{"compound": "pyrite-type ZnSe2", "method": "DFT-PBE", "cell length a [angstrom]": 6.363, "density [g/cm^3]": 5.758, "average nearest-neighbor distance ⟨dNN⟩ [angstrom]": 2.488, "measured": "a = 6.293 Å"}
{"compound": "tetragonal Pb2SnTiO6", "space_group": "P4/mmm", "method": "DFT-PBE", "cell length a [angstrom]": 5.707, "lattice constant c [angstrom]": 4.058, "density [g/cm^3]": 8.506, "average nearest-neighbor distance ⟨dNN⟩ [angstrom]": 2.164}
{"compound": "trigonal CuInP2Se6", "space_group": "P-31c", "system": "-0.75% biaxial strain in the (0001) plane", "method": "PBE+D3(BJ)", "cell length a [angstrom]": 6.310, "lattice constant c [angstrom]": 13.06, "density [g/cm^3]": 5.265, "average nearest-neighbor distance ⟨dNN⟩ [angstrom]": 2.308, "min. Se–1NN distance [angstrom]": 2.208, "maximum first-shell Se–neighbour separation r_max [angstrom]": 2.208, "measured": "unstrained CuInP2Se6 (P-31c): a = 6.402, c = 13.35 Å (powder, X-ray diffraction)"}
{"compound": "BN", "system": "atomically thin sheet", "method": "DFT-PBE", "cell length a [angstrom]": 2.513, "average nearest-neighbor distance ⟨dNN⟩ [angstrom]": 1.451, "separation of the outermost nuclei along the surface normal [angstrom]": 0.000}
{"compound": "tetragonal ordered Hf0.5Zr0.5O2", "space_group": "P-4m2", "system": "at 5 GPa", "method": "DFT-PBEsol", "cell length a [angstrom]": 3.547, "lattice constant c [angstrom]": 5.096, "density [g/cm^3]": 8.646, "average nearest-neighbor distance ⟨dNN⟩ [angstrom]": 2.066, "mean bond length between the Zr site and its 4 nearest neighbours [angstrom]": 2.071}
{"compound": "trigonal Pt2Al3", "space_group": "P-3m1", "system": "at 12 GPa", "method": "DFT-PBE", "cell length a [angstrom]": 4.142, "lattice constant c [angstrom]": 5.126, "density [g/cm^3]": 10.27, "average nearest-neighbor distance ⟨dNN⟩ [angstrom]": 2.473, "min. Pt–1NN distance [angstrom]": 2.456, "maximum first-shell Pt–neighbour separation r_max [angstrom]": 2.936, "measured": "Pt2Al3 (Ni2Al3 type, P-3m1) at ambient pressure: a = 4.207, c = 5.173 Å (powder XRD with LaB6 standard); Pt2Al3 (phase not stated) at ambient pressure: density = 9.862 g/cm³ (phase stable below 1794 K, X-ray)"}
{"compound": "beta-TaNO", "space_group": "P21/c", "system": "-0.75% uniaxial strain along [100]", "method": "DFT (LDA)", "cell length a [angstrom]": 4.891, "length of lattice vector b [angstrom]": 5.015, "lattice constant c [angstrom]": 5.156, "density [g/cm^3]": 11.24, "average nearest-neighbor distance ⟨dNN⟩ [angstrom]": 2.012, "min. O–1NN distance [angstrom]": 1.998, "measured": "TaNO (P21/c): a = 4.968, b = 5.037, c = 5.185 Å (powder, on the paper's own axes)"}
{"compound": "rhombohedral YSc5In2N8", "space_group": "R3m", "method": "DFT-r2SCAN", "cell length a [angstrom]": 3.258, "lattice constant c [angstrom]": 63.12, "density [g/cm^3]": 5.627, "average nearest-neighbor distance ⟨dNN⟩ [angstrom]": 2.279, "min. Y–1NN distance [angstrom]": 2.350, "maximum first-shell Y–neighbour separation r_max [angstrom]": 2.374}
{"compound": "CoFe3B4", "space_group": "Pm", "method": "DFT-PBE", "cell length a [angstrom]": 3.971, "length of lattice vector b [angstrom]": 2.970, "lattice constant c [angstrom]": 5.368, "density [g/cm^3]": 7.074, "average nearest-neighbor distance ⟨dNN⟩ [angstrom]": 1.960, "conventional unit cell angle β [deg]": 90.39}
{"compound": "rhombohedral ordered AlP0.5As0.5", "space_group": "R3m", "system": "+1% biaxial strain in the (0001) plane", "method": "DFT-PBEsol", "cell length a [angstrom]": 3.981, "lattice constant c [angstrom]": 19.21, "density [g/cm^3]": 3.020, "average nearest-neighbor distance ⟨dNN⟩ [angstrom]": 2.401, "min. P–1NN distance [angstrom]": 2.372, "maximum first-shell P–neighbour separation r_max [angstrom]": 2.412}
{"compound": "orthorhombic AgGaSeS", "space_group": "I212121", "system": "-2% biaxial strain in the (001) plane", "method": "DFT-r2SCAN", "cell length a [angstrom]": 5.643, "length of lattice vector b [angstrom]": 5.862, "lattice constant c [angstrom]": 11.02, "density [g/cm^3]": 5.258, "average nearest-neighbor distance ⟨dNN⟩ [angstrom]": 2.379, "min. S–1NN distance [angstrom]": 2.297}
{"compound": "trigonal Cs2TiF6", "space_group": "P-3m1", "system": "+1.2% uniaxial strain along [1-100]", "method": "DFT-r2SCAN", "cell length a [angstrom]": 6.255, "lattice constant c [angstrom]": 4.934, "density [g/cm^3]": 4.283, "average nearest-neighbor distance ⟨dNN⟩ [angstrom]": 2.161, "min. F–1NN distance [angstrom]": 1.884, "maximum first-shell F–neighbour separation r_max [angstrom]": 1.885, "measured": "unstrained Cs2TiF6 (P-3m1): a = 6.213, c = 5.004 Å (295 K, X-ray diffraction), density = 4.1 g/cm³"}
{"compound": "rhombohedral Na3SbSeS3", "space_group": "R3m", "system": "-2.25% biaxial strain in the (0001) plane", "method": "DFT-r2SCAN", "cell length a [angstrom]": 9.851, "lattice constant c [angstrom]": 6.685, "density [g/cm^3]": 3.244, "average nearest-neighbor distance ⟨dNN⟩ [angstrom]": 2.577, "min. S–1NN distance [angstrom]": 2.334, "maximum first-shell S–neighbour separation r_max [angstrom]": 2.334}
{"compound": "orthorhombic Pb2ZrTiO6", "space_group": "Pmm2", "system": "-1% biaxial strain in the (010) plane", "method": "DFT-PBE", "cell length a [angstrom]": 3.982, "length of lattice vector b [angstrom]": 8.027, "lattice constant c [angstrom]": 4.423, "density [g/cm^3]": 7.629, "average nearest-neighbor distance ⟨dNN⟩ [angstrom]": 2.040, "min. Pb–1NN distance [angstrom]": 2.489}
{"compound": "orthorhombic HFeSe2", "space_group": "Pnnm", "system": "+3% biaxial strain in the (100) plane", "method": "DFT (LDA)", "cell length a [angstrom]": 5.027, "length of lattice vector b [angstrom]": 5.915, "lattice constant c [angstrom]": 3.686, "density [g/cm^3]": 6.508, "average nearest-neighbor distance ⟨dNN⟩ [angstrom]": 1.872, "min. Se–1NN distance [angstrom]": 1.702}
{"compound": "tetragonal ordered Zr0.75Ti0.25O2", "space_group": "I-42m", "system": "-1% biaxial strain in the (001) plane", "method": "DFT-PBE", "cell length a [angstrom]": 5.019, "lattice constant c [angstrom]": 10.63, "density [g/cm^3]": 5.574, "average nearest-neighbor distance ⟨dNN⟩ [angstrom]": 1.978, "min. O–1NN distance [angstrom]": 1.854, "maximum first-shell O–neighbour separation r_max [angstrom]": 2.236}